* PtPd3Ge4 (space group Pm, No. 6): PBEsol volume 15.9 Å³ per atom
* PbGe4SiN8 (space group R3m, No. 160): PBEsol conduction-band effective mass 0.29 m₀
* Ga4BAs5 (space group I-4, No. 82): PET-MAD-S 1.6 (machine-learned potential) (remark: without LO-TO splitting) highest-frequency Γ mode without LO–TO splitting 540 cm-1
* Al3AgP2Te2 (space group P-4m2, No. 115): r2SCAN computed bandgap energy 0.87 eV
* InScAu2Si2 (space group P-6m2): LDA DOS within ~0.2 eV of EF 0.388 states/eV per atom
* CsBrI2 (space group R-3m, No. 166): PBEsol (remark: without LO-TO splitting) highest-frequency Γ mode without LO–TO splitting 150 cm-1
* WLuO4 (space group P2/c, No. 13), at 15 GPa: PBEsol (remark: without LO-TO splitting) highest-frequency Γ mode without LO–TO splitting 878 cm-1
* Cu3AgIr (space group Cm, No. 8), (001) in-plane biaxial strain of +2.4%: PET-OMAD-S (machine-learned potential) strain energy per atom 15.62 meV/atom, average in-plane normal stress (+ tensile, − compressive) 7.503 GPa
* Ta2Se (space group P4/nmm, No. 129), (001) in-plane biaxial strain of +2%: LDA DOS within ~0.2 eV of EF 0.506 states/eV per atom, strain energy per atom 15.29 meV/atom, average in-plane normal stress (+ tensile, − compressive) 7.195 GPa
* β-SiC, (111) in-plane biaxial strain of +1%: CAM-B3LYP (remark: without LO-TO splitting) highest-frequency Γ mode without LO–TO splitting 814 cm-1 [expt.: unstrained SiC (3C (zinc blende), F-43m): highest zone-centre phonon = 797.5 cm⁻¹ (292 K, FTIR reflectance)]
* AlGa2PtLa (space group Imm2, No. 44): SCAN (remark: doubtful: it includes the strain energy of another functional's geometry) enthalpy of formation -1.05 eV per atom
* IrKSe2 (space group P-3m1, No. 164): GAM computed bandgap energy 0.98 eV